Formula & Space group & Case & Functional & V/N [Å³ per atom] & measured \\
\hline
trigonal actinium oxide & P-3m1 & -1% (0001) biaxial strain & GGA-PBEsol & 17.7 & unstrained Ac2O3 (P-3m1): volume 18.16 Å³/atom (diffraction) \\
In4Pd2GaAl & P-6m2 & - & GGA-PBEsol & 20.1 & - \\
orthorhombic Sr₂HfZrP₄ & Cmmm & P2/m atomic arrangement with 62% mixed pairs & r²SCAN & 22.4 & - \\
rhombohedral In₆AlAs₆P & R3m & -3% (0001) biaxial strain & r²SCAN & 26.1 & - \\